{"compound": "MgRuNiAl", "space_group": "F4̄3m", "method": "optB86b-vdW", "mean density of states in a window of roughly ±0.2 eV centred on EF [states/eV per atom]": 0.398, "Fermi velocity averaged over the Fermi surface [10⁵ m/s]": 5.839}
{"compound": "stannous chloride", "space_group": "C2/m", "method": "HSE12", "theoretical min. direct gap [eV]": 3.473, "observed": "SnCl2 (Pnma): band gap = 3.9 eV (300 K, diffuse reflectance)"}
{"compound": "MgAg₂SiS₄", "space_group": "I4̄2m", "method": "DFT (PBEsol)", "bulk modulus B0 [GPa]": 68}
{"compound": "NiSbAs", "space_group": "Pmn21", "method": "HSE06 hybrid DFT", "mean density of states in a window of roughly ±0.2 eV centred on EF [states/eV per atom]": 0.321}
{"compound": "Ti2Rh", "space_group": "I4/mmm", "system": "In substituting for Rh, 20% In", "method": "mBEEF", "mean density of states in a window of roughly ±0.4 eV centred on EF [states/eV per atom]": 0.633}
{"compound": "PrRu2P2", "space_group": "I4/mmm", "system": "(100) surface, 8.1 Å film", "method": "BEEF-vdW", "magnetization M [μ_B/atom]": 0.4}
{"compound": "Fe₄Co₃Pd (1 0 0)", "space_group": "I4/mmm", "system": "t_film = 5.8 Å", "method": "DFT (PBEsol)", "mean density of states in a window of roughly ±0.2 eV centred on EF [states/eV per atom]": 0.922, "spin polarization P close to the Fermi level [%]": -70.62, "highest spin moment of any atom [μB]": 2.989}
{"compound": "Mg₂YAu (1 1 0)", "space_group": "Cmcm", "system": "t_film = 12.1 Å", "method": "PET-OMAD-S (machine-learned potential)", "surface energy [J/m²]": 1.1}
{"compound": "YMn₃Ga₄O₁₂", "space_group": "Im3̄", "method": "HSE06 hybrid DFT", "remark": "not the ground state", "formation enthalpy [eV atom⁻¹]": -2.1}
{"compound": "Ru2Co2PtAl5", "space_group": "P4mm", "system": "neutral Al vacancy (site 1 of 5), 40-atom cell", "method": "PBEsol+DMFT", "maximum dynamically screened moment of a d shell in the paramagnetic state [μB]": 0.163, "largest instantaneous d-shell moment m_inst [μB]": 1.368}
{"compound": "germanium monosulfide (112̄0)", "space_group": "R3m", "system": "t_film = 9.4 Å", "method": "DFT (PBEsol)", "average distance from each atom to its closest neighbor [Å]": 2.382, "z_max − z_min of the slab's atomic positions [Å]": 7.350, "shortest interatomic distance [Å]": 2.279}
{"compound": "Nb₂WCN₂ (112̄0)", "space_group": "P6̄m2", "system": "t_film = 7.3 Å", "method": "DFT (PBEsol)", "surface energy [J/m²]": 3.0}
{"compound": "YNi2SiP", "space_group": "I4mm", "method": "HSEsol", "mean density of states in a window of roughly ±0.2 eV centred on EF [states/eV per atom]": 0.282}
{"compound": "ZrTaV₂Ge₂", "space_group": "P4mm", "method": "optB86b-vdW", "mean density of states in a window of roughly ±0.4 eV centred on EF [states/eV per atom]": 0.509}
{"compound": "KNa₂Pb₂Cl₈", "space_group": "P1̄", "method": "PET-MAD-S 1.6 (machine-learned potential)", "bulk modulus B0 [GPa]": 10}
{"compound": "Pb₃Sn₂Se₂Te₃", "space_group": "R3m", "system": "chlorine substituting for selenium (Cl(Se)) (next to 6 Pb), doped with 16.7% chlorine", "method": "r2SCAN meta-GGA", "cell parameter a [Å]": 4.479, "unit cell dimension c [Å]": 54.87, "doped-site bond distance d_avg, averaged over the 6 nearest neighbours [Å]": 3.228, "change in average atomic volume [%]": 0.841}
{"compound": "CsRbTe", "space_group": "P4/nmm", "system": "selenium substituting for tellurium (Se(Te)), 1 of 8 replaced", "method": "HSE06 hybrid DFT", "substitutional energy [eV]": 0.0}
{"compound": "rock-salt americium phosphide (1 1 0)", "system": "t_film = 6.0 Å", "method": "HSEsol", "magnetization M [μ_B/atom]": 3.0}
{"compound": "SrAuP (112̄0)", "space_group": "P6̄m2", "system": "t_film = 8.6 Å", "method": "HSE06 hybrid DFT", "theoretical min. direct gap [eV]": 0.863}
{"compound": "fluorite-type PtSn₂", "method": "EV93", "mean density of states in a window of roughly ±0.4 eV centred on EF [states/eV per atom]": 0.325}
{"compound": "VNi₃ (0001)", "space_group": "P6₃/mmc", "system": "t_film = 8.2 Å", "method": "HISS", "theoretical E_gap [eV]": 0.0}
{"compound": "Hf₂V₃Rh", "space_group": "R3̄m", "system": "neutral rhodium-on-hafnium antisite (Rh(Hf)), 24-site supercell", "method": "r2SCAN meta-GGA", "mean density of states in a window of roughly ±0.4 eV centred on EF [states/eV per atom]": 0.985}
{"compound": "Rb₂MgCrH₆", "space_group": "P3̄m1", "method": "DFT-LDA", "mean atomic volume [Å³ per atom]": 15}
{"compound": "Cs₂RbNbOF₅ (1 0 0)", "space_group": "I4mm", "system": "t_film = 9.9 Å", "method": "HSE06 hybrid DFT", "remark": "doubtful: it includes the strain energy of another functional's geometry", "surface energy [J/m²]": 0.2}